Computed values

TaWSSe3 (space group P3m1) by PBE+D3(BJ) → lattice parameter a 3.321 Å, unit cell dimension c 12.51 Å
wurtzite-derived MgGeN2 by DFT-PBEsol → lattice parameter a 5.499 Å, unit-cell parameter b 6.620 Å, unit cell dimension c 5.174 Å, theoretical density 4.407 g/cc, average nearest-neighbor distance ⟨dNN⟩ 1.913 Å, shortest interatomic distance 1.853 Å; vs lab value: a = 5.502, b = 6.625, c = 5.184 Å (293 K, powder XRD, on the paper's own axes), density 4.41 g/cm³ (X-ray density, X-ray powder diffraction)
ordered Ge1.5Si1.5N4 (space group Pm), Al_Ge (site 2 of 3), 1 of 6 replaced by DFT-PBE → lattice parameter a 7.877 Å, unit-cell parameter b 3.010 Å, unit cell dimension c 7.907 Å, average of the 4 shortest interatomic distances from the doping site 1.846 Å, lattice volume change on a per-atom basis 0.216 %
Ti2Te2P (space group R-3m) by PBE+D3(BJ) → lattice parameter a 3.594 Å, unit cell dimension c 27.71 Å, theoretical density 6.138 g/cc, average nearest-neighbor distance ⟨dNN⟩ 2.574 Å, average interlayer distance d 9.235 Å; vs lab value: a = 3.639, c = 28.488 Å (3R-Ta2CS2 type, hexagonal setting, powder X-ray diffraction)
Ge2SiC3 (space group Cm) by DFT-PBE → lattice parameter a 10.57 Å, unit-cell parameter b 3.209 Å, unit cell dimension c 4.682 Å, theoretical density 4.857 g/cc, average nearest-neighbor distance ⟨dNN⟩ 1.786 Å, angle between the a and c axes of the conventional cell 115.6 °
Ti4CSe (space group F222) by DFT-PBE → lattice parameter a 6.505 Å, unit-cell parameter b 6.512 Å, unit cell dimension c 9.515 Å, theoretical density 4.655 g/cc, average nearest-neighbor distance ⟨dNN⟩ 2.177 Å, average distance d_avg from Se to the 6 nearest atoms 2.358 Å
Cd2ZnS3 (space group P3m1), Sb_S (next to 4 Cd), 1 of 12 replaced by DFT (r2SCAN) → lattice parameter a 4.035 Å, unit cell dimension c 10.21 Å, average of the 4 shortest interatomic distances from the doping site 2.729 Å, lattice volume change on a per-atom basis 2.488 %
spinel MgRh2O4 (space group Fd-3m), In_Mg, 1 of 8 replaced by DFT-PBE → lattice parameter a 8.665 Å, average of the 4 shortest interatomic distances from the doping site 2.155 Å, lattice volume change on a per-atom basis 1.408 %
ordered W0.25Mo0.75N (space group P-3m1), O_N (next to 6 Mo), with 6.25% oxygen by DFT (LDA) → lattice parameter a 2.821 Å, unit cell dimension c 11.34 Å, average of the 6 shortest interatomic distances from the doping site 2.199 Å, lattice volume change on a per-atom basis 0.291 %
InGaAlSb3 (space group P3m1) by DFT-PBEsol → lattice parameter a 4.434 Å, unit cell dimension c 10.86 Å
LaCrSb3 (space group Pbcm), vanadium substitutional on Cr, with 25% vanadium by DFT-PBE → lattice parameter a 13.33 Å, unit-cell parameter b 6.290 Å, unit cell dimension c 6.201 Å, average of the 8 shortest interatomic distances from the doping site 2.826 Å, lattice volume change on a per-atom basis 0.208 %
CuIn2O4 (space group I4_1/amd), Co_In, 1 of 8 replaced by DFT-PBEsol → lattice parameter a 6.231 Å, unit cell dimension c 8.791 Å, average of the 6 shortest interatomic distances from the doping site 1.924 Å, lattice volume change on a per-atom basis -3.586 %
wurtzite GaP (space group P6_3mc), Ge_Ga, 1 of 18 replaced by DFT-PBEsol → lattice parameter a 3.843 Å, unit cell dimension c 6.299 Å, average of the 4 shortest interatomic distances from the doping site 2.380 Å, lattice volume change on a per-atom basis 0.268 %
CoPdGe2 (space group P2_1) by DFT-PBEsol → lattice parameter a 4.771 Å, unit-cell parameter b 4.753 Å, unit cell dimension c 4.865 Å, theoretical density 9.351 g/cc, average nearest-neighbor distance ⟨dNN⟩ 2.402 Å, angle between the a and c axes of the conventional cell 90.47 °
TiPtSe4 (space group P-3m1), As substituting for Se (next to 3 Ti), 25% As by PBE+D3(BJ) → lattice parameter a 3.605 Å, unit cell dimension c 10.62 Å, average of the 3 shortest interatomic distances from the doping site 2.601 Å, lattice volume change on a per-atom basis -3.457 %
D03 Fe3Ni, Mn_Ni, 1 of 8 replaced by DFT-PBEsol → lattice parameter a 5.621 Å, average of the 8 shortest interatomic distances from the doping site 2.417 Å, lattice volume change on a per-atom basis -0.332 %
Ti4VCrC4 (space group P-1), S_C (next to 2 Cr, 3 Ti and 1 V), 1 of 12 replaced by DFT (LDA) → lattice parameter a 3.007 Å, unit-cell parameter b 5.195 Å, unit cell dimension c 7.277 Å, average of the 6 shortest interatomic distances from the doping site 2.230 Å, lattice volume change on a per-atom basis 3.035 %
InAlN2 (space group Pmn21) by DFT-PBEsol → lattice parameter a 3.296 Å, unit-cell parameter b 5.844 Å, unit cell dimension c 5.289 Å, theoretical density 5.536 g/cc, average nearest-neighbor distance ⟨dNN⟩ 1.948 Å, shortest interatomic distance 1.870 Å
In3Te4 (space group R-3m), Se_Te (3-fold site), 1 of 16 replaced by r²SCAN+D3(BJ) → lattice parameter a 4.266 Å, unit cell dimension c 40.73 Å, average of the 3 shortest interatomic distances from the doping site 2.698 Å, lattice volume change on a per-atom basis -1.148 %
ordered CdTe0.25S0.75 (space group P-43m), Br_S, 1 of 12 replaced by DFT (r2SCAN) → lattice parameter a 6.101 Å, average of the 4 shortest interatomic distances from the doping site 2.923 Å, lattice volume change on a per-atom basis 2.477 %
NiCuSi (space group F-43m), Ag_Cu, 1 of 8 replaced by DFT-PBEsol → lattice parameter a 5.406 Å, average of the 4 shortest interatomic distances from the doping site 2.415 Å, lattice volume change on a per-atom basis 2.044 %
LiAlSi (space group P4/nmm), Cd_Al, with 25% cadmium by DFT (r2SCAN) → lattice parameter a 4.014 Å, unit cell dimension c 6.791 Å, average of the 12 shortest interatomic distances from the doping site 2.887 Å, lattice volume change on a per-atom basis 2.619 %
AlCu (space group P-6m2) by DFT (r2SCAN) → lattice parameter a 2.747 Å, unit cell dimension c 4.056 Å
Al3AsSb2 (space group P3m1), Te_As (site 1 of 2), with 12.5% tellurium by DFT-PBEsol → lattice parameter a 4.269 Å, unit cell dimension c 20.89 Å, average of the 4 shortest interatomic distances from the doping site 2.756 Å, lattice volume change on a per-atom basis 1.345 %
MgZnO2 (space group Pmn21), N substituting for O (next to 1 Mg and 3 Zn), under +1% of biaxial strain in the (001) plane ({100} on the underlying tetragonal axes), 25% N by DFT-PBEsol → lattice parameter a 3.301 Å, unit-cell parameter b 5.527 Å, unit cell dimension c 5.519 Å, average of the 4 shortest interatomic distances from the doping site 1.990 Å, lattice volume change on a per-atom basis 1.206 %
IrWO5 (space group Pm) by DFT-PBEsol → lattice parameter a 3.920 Å, unit-cell parameter b 3.774 Å, unit cell dimension c 6.478 Å, theoretical density 8.290 g/cc, average nearest-neighbor distance ⟨dNN⟩ 1.893 Å, average distance d_avg from W to the 6 nearest atoms 1.933 Å
γ-MoC, Fe_Mo, with 25% iron by DFT-PBEsol → lattice parameter a 2.838 Å, unit cell dimension c 2.748 Å, average of the 6 shortest interatomic distances from the doping site 2.128 Å, lattice volume change on a per-atom basis -5.628 %
Sn6Ge3Si5 (space group Cm) by DFT (r2SCAN) → lattice parameter a 18.51 Å, unit-cell parameter b 4.210 Å, unit cell dimension c 10.24 Å, angle between the a and c axes of the conventional cell 111.8 °
KCu4As2 (space group R-3m), Si substituting for As, 1 in 8 by DFT-PBE → lattice parameter a 4.121 Å, unit cell dimension c 26.33 Å, average of the 7 shortest interatomic distances from the doping site 2.499 Å, lattice volume change on a per-atom basis -0.234 %
HfPt3S3Se5 (space group Pm) by r²SCAN+D3(BJ) → lattice parameter a 5.707 Å, unit-cell parameter b 3.659 Å, unit cell dimension c 12.37 Å, theoretical density 8.067 g/cc, average nearest-neighbor distance ⟨dNN⟩ 2.460 Å, angle between the a and c axes of the conventional cell 91.41 °
BaPbAlTaO6 (space group I-4m2), Cl_O, 1 of 18 replaced by DFT-PBEsol → lattice parameter a 5.552 Å, unit cell dimension c 8.475 Å, average of the 2 shortest interatomic distances from the doping site 2.514 Å, lattice volume change on a per-atom basis 6.632 %
CaMnO3 (space group Pnma) by DFT-PBEsol (remark: not the ground state) → lattice parameter a 5.279 Å, unit-cell parameter b 7.402 Å, unit cell dimension c 5.217 Å, theoretical density 4.660 g/cc, average nearest-neighbor distance ⟨dNN⟩ 1.975 Å, shortest interatomic distance 1.892 Å; vs lab value: a = 5.275, b = 7.457, c = 5.267 Å (X-ray powder diffraction, on the paper's own axes)